{"compound": "4H-zinc sulfide", "experiment": "band gap 3.85 eV (4H)", "method": "HSE06@PBE", "calculated smallest direct gap [eV]": 3.438}
{"compound": "Cs2CuAsBr6", "space_group": "Fm-3m, cubic", "method": "DFT-PBE", "calculated smallest direct gap [eV]": 1.157}
{"compound": "rock-salt ScN", "space_group": "Fm-3m", "experiment": "smallest direct gap 2.1 eV (rock-salt)", "method": "DFT-r2SCAN", "calculated smallest direct gap [eV]": 1.242}
{"compound": "monoclinic zirconia", "space_group": "P21/c, monoclinic", "system": "-1% uniaxial strain along [010]", "experiment": "unstrained ZrO2 (monoclinic, P21/c): smallest direct gap 5.3 eV (electron energy loss spectroscopy)", "method": "DFT-PBE", "calculated smallest direct gap [eV]": 3.727}
{"compound": "lithium hydroxide (LiOH)", "space_group": "P4/nmm, tetragonal", "system": "-1.6% uniaxial strain along [110]", "method": "PBE0@PBE", "calculated smallest direct gap [eV]": 6.940}
{"compound": "SiGeN2F2", "space_group": "Cmmm, orthorhombic", "system": "at 6 GPa", "method": "HSE06@PBE", "calculated smallest direct gap [eV]": 2.965}
{"compound": "thenardite (sodium sulfate)", "system": "+4.5% biaxial strain in the (001) plane", "method": "DFT-r2SCAN", "calculated smallest direct gap [eV]": 5.527}
{"compound": "strontium lanthanum gallate (SrLaGaO4)", "space_group": "I4mm, tetragonal", "system": "on the lattice of SrLaAlO4", "method": "DFT-PBEsol", "calculated smallest direct gap [eV]": 3.427}
{"compound": "WMo3SeTe7", "space_group": "P3m1, trigonal", "system": "+1.5% biaxial strain in the (0001) plane", "method": "optB88-vdW", "calculated smallest direct gap [eV]": 0.637}
{"compound": "Ge3Si5", "space_group": "Pm, monoclinic", "system": "-2.4% uniaxial strain along [100]", "method": "DFT-PBE", "remark": "doubtful: the gap is so narrow that the bands may be crossed or inverted", "calculated smallest direct gap [eV]": 0.069}
{"compound": "LaBiAl2O6", "space_group": "P42/mcm, tetragonal", "method": "HSE06@PBE", "calculated smallest direct gap [eV]": 4.395}
{"compound": "Cd4SnSiO8", "space_group": "I-4, tetragonal", "method": "DFT-r2SCAN", "calculated smallest direct gap [eV]": 1.499}
{"compound": "HfZrGe2O8", "space_group": "Pm, monoclinic", "method": "DFT-PBE", "calculated smallest direct gap [eV]": 3.998}
{"compound": "GaAlAsSb", "space_group": "Pmm2, orthorhombic", "method": "DFT-PBE", "calculated smallest direct gap [eV]": 0.329}
{"compound": "CsBiF4", "space_group": "R-3m, rhombohedral", "method": "WC", "calculated smallest direct gap [eV]": 4.603}
{"compound": "InGa4Al3N8", "space_group": "Cm", "system": "+3% uniaxial strain along [001], other dimensions held", "method": "DFT-r2SCAN", "calculated smallest direct gap [eV]": 1.924}
{"compound": "MgZnO2", "space_group": "R3m, rhombohedral", "experiment": "MgZnO2 (alloy, P63mc): band gap 4.5 eV (film)", "method": "PBE+D3", "calculated smallest direct gap [eV]": 1.693}
{"compound": "indium monoselenide (InSe)", "space_group": "Pnnm, orthorhombic", "system": "on the lattice of InS", "experiment": "unstrained InSe (rhombohedral, R3m): smallest direct gap 1.35 eV", "method": "HSE06@PBE", "calculated smallest direct gap [eV]": 1.890}
{"compound": "MoWO6", "space_group": "P4/mmm, tetragonal", "system": "+1% biaxial strain in the (001) plane", "method": "DFT-PBE", "calculated smallest direct gap [eV]": 0.187}
{"compound": "alpha-lithium aluminate", "space_group": "R-3m, rhombohedral", "system": "-1.2% biaxial strain in the (0001) plane", "method": "GW (G0W0 from PBEsol)", "calculated smallest direct gap [eV]": 9.637}
{"compound": "magnesium metastannate (MgSnO3)", "space_group": "I4/mcm, tetragonal", "method": "DFT-r2SCAN", "calculated smallest direct gap [eV]": 2.317}
{"compound": "Cu2WS2Se2", "space_group": "P2, monoclinic", "system": "+3% uniaxial strain along [010]", "method": "rev-vdW-DF2", "calculated smallest direct gap [eV]": 1.472}
{"compound": "SnSSe", "space_group": "C2/m, monoclinic", "method": "DFT (LDA)", "calculated smallest direct gap [eV]": 0.885}
{"compound": "GeSi5N8", "space_group": "Pm, monoclinic", "system": "+1.6% uniaxial strain along [100]", "method": "GFN1-xTB (tight binding)", "calculated smallest direct gap [eV]": 3.956}
{"compound": "La2GeCl2", "space_group": "R-3m, rhombohedral", "method": "DFT-HSE06", "calculated smallest direct gap [eV]": 0.784}
{"compound": "MgPbO3", "space_group": "R3c, rhombohedral", "method": "GW (G0W0 from PBE)", "calculated smallest direct gap [eV]": 1.840}
{"compound": "PbSrTi2O6", "space_group": "Pmm2, orthorhombic", "method": "PBEsol0", "calculated smallest direct gap [eV]": 4.968}
{"compound": "Zn3S2Se", "space_group": "P3m1, trigonal", "system": "+3% biaxial strain in the (0001) plane", "method": "HSE06@PBE", "calculated smallest direct gap [eV]": 2.419}
{"compound": "TiC2O6", "space_group": "C2, monoclinic", "method": "DFT-HSE06", "calculated smallest direct gap [eV]": 5.120}
{"compound": "SnGeO4", "space_group": "Cmmm, orthorhombic", "method": "GW (G0W0 from PBE)", "calculated smallest direct gap [eV]": 2.259}
{"compound": "lead selenide (PbSe)", "space_group": "Cmcm, orthorhombic", "experiment": "PbSe (rocksalt, Fm-3m): smallest direct gap 0.29 eV (300 K)", "method": "rev-vdW-DF2", "remark": "doubtful", "calculated smallest direct gap [eV]": 0.740}
{"compound": "Zn3SSeTe", "space_group": "Cm, monoclinic", "system": "-1.6% uniaxial strain along [010]", "method": "TPSS", "calculated smallest direct gap [eV]": 1.105}